Computed values

tetragonal HfSnGe2O8 (space group I-4m2, No. 119); PBE; ΔHf: -2.00 eV/atom
cubic ZrC (zirconium carbide) (space group Fm-3m, No. 225), on the lattice of NbC; PBE; calculated band gap Eg: 0.00 eV
monoclinic Sn2TiGeS4Se4 (space group C2, No. 5); PET-OMAD-S (machine-learned potential); lowest ω_opt(Γ) (< 0 if imaginary): 41.53 cm^-1
hexagonal gallium phosphide, -0.8% uniaxial strain along [0001]; PBEsol; elastic strain energy: 0.784 meV per atom; uniaxial stress σ (positive in tension): -1.431 GPa
TaMo6 (space group Fmmm), +3% uniaxial strain along [010], other dimensions held; PBE (remark: doubtful); elastic strain energy: 16.18 meV per atom
monoclinic LiGaSiO4 (space group C2/m, No. 12); PBE0@PBE; calculated band gap Eg: 6.16 eV
orthorhombic Ba3Ti2ZrO9 (space group Cmmm, No. 65), -1.6% biaxial strain in the (001) plane; PBE; electron effective mass m*: 0.66 m0
orthorhombic W2TiVO8 (space group Immm, No. 71), -1.2% biaxial strain in the (001) plane; r2SCAN (remark: not the ground state); net magnetic moment μ: 0.24 Bohr magnetons per atom
W3Mo2Si10 (space group Fmmm); PET-MAD-S 1.6 (machine-learned potential); Voigt–Reuss–Hill shear modulus: 176.6 GPa; polycrystalline Young's modulus (Hill): 408.3 GPa; Poisson's ratio (Voigt–Reuss–Hill average): 0.156; longitudinal wave velocity of the polycrystalline aggregate: 7.131 km/s; polycrystalline transverse sound velocity: 4.553 km/s; Debye temperature (elastic): 628.6 K
orthorhombic BaTbFe3O7 (space group Cmm2, No. 35); r2SCAN (remark: 4f levels left out); calculated gap between occupied and unoccupied bands at the sampled k-points (may overestimate the band gap, reported as 0 below 0.1 eV): 1.97 eV
rhombohedral ordered Sn0.2Ge0.8S0.4Se0.6 (space group R3m, No. 160), +2% biaxial strain in the (10-10) plane; LDA; calculated band gap Eg: 0.00 eV
orthorhombic SrCaPI (space group Pmm2, No. 25); PET-OMAD-S (machine-learned potential); cell volume per atom: 41.3 A^3/atom
K2PtC2 (space group P-3m1), +2% biaxial strain in the (0001) plane; PBEsol (remark: doubtful: the differences between the cells may be largely numerical noise or rounding); reciprocal of the direction-averaged inverse hole effective mass: 0.453 m0
ordered GeTe0.5SSe0.5, isolated sheet; PBEsol (remark: doubtful); work function: 5.35 eV
rhombohedral ordered ScIn0.5Ga0.5Se3 (space group R3, No. 146); GLLB-SC (remark: doubtful); reciprocal of the direction-averaged inverse hole effective mass: 0.755 m0
cubic magnesium germanide; AM05; cell volume per atom: 21.9 A^3/atom
hexagonal YAsSe2Te2 (space group P-6m2, No. 187); vdW-DF; electronic DOS in a window of about ±0.2 eV centered on the Fermi energy: 0.635 states/eV per atom
orthorhombic ZrSb2 (zirconium diantimonide) (space group Fddd, No. 70), -2.25% biaxial strain in the (100) plane; PBE; cell volume per atom: 22.9 A^3/atom [observed: unstrained ZrSb2 (Pnnm): volume 24.13 Å³/atom (diffraction)]
Ti4Pd7Ge6 (space group Im-3m); PET-OMat-S (machine-learned potential); bulk elastic modulus: 140 GPa
W2MoSi6 (space group C222), -1.5% uniaxial strain along [001], other dimensions held; PBEsol; mean distance to the closest neighbouring atom: 2.529 angstrom; shortest Si nearest-neighbour distance: 2.522 angstrom; longest Si–neighbour distance in the first coordination sphere: 2.676 angstrom
zinc-blende Sn0.5Ge0.5; PBE; ΔHf: 0.03 eV/atom
hexagonal BaAu5 (space group P6/mmm, No. 191), +1.5% uniaxial strain along [1-100]; PBEsol; cell volume per atom: 21.4 A^3/atom [observed: unstrained BaAu5 (P6/mmm): volume 21.23 Å³/atom (diffraction)]
tetragonal ordered Cd0.5Hg0.5O (space group P4/mmm, No. 123), +2.4% biaxial strain in the (001) plane, other dimensions held; PBEsol; calculated band gap Eg: 0.00 eV
PdNi3Si8 (space group Cmmm); PBE (remark: doubtful: it includes the strain energy of another functional's geometry); ΔHf: -0.26 eV/atom
cubic Be2C (beryllium carbide) (space group Fm-3m, No. 225), -2.25% uniaxial strain along [111], other dimensions held; HSE06@PBE; calculated band gap Eg: 1.88 eV
monoclinic Al3B5N8 (space group Cm, No. 8), +2% uniaxial strain along [100], other dimensions held; PBEsol+D3(BJ); calculated band gap Eg: 3.18 eV
rhombohedral CoNi2Cu (space group R3m, No. 160); PBEsol; cell length a: 2.457 angstrom; unit-cell parameter c: 24.32 angstrom; ρ_calc: 9.401 g/cc; mean distance to the closest neighbouring atom: 2.439 angstrom
WMn (space group Cmmm); PBE; net magnetic moment μ: 0.62 Bohr magnetons per atom
WC-type NbN (space group P-6m2); PBE (remark: without LO-TO splitting); top zone-centre optical mode: 514 cm^-1
tetragonal RuPdGe (space group P4/nmm, No. 129), +3% biaxial strain in the (001) plane; PET-OMat-S (machine-learned potential); cell volume per atom: 15.9 A^3/atom
monoclinic Ta2NbAl9 (space group C2/m, No. 12); SCAN; electronic DOS in a window of about ±0.4 eV centered on the Fermi energy: 0.141 states/eV per atom
VO2(B) (space group C2/m), -2% uniaxial strain along [100]; MACE-MPA-0 (machine-learned potential); cell volume per atom: 11.9 A^3/atom [observed: unstrained VO2 (C2/m): volume 11.42 Å³/atom (diffraction)]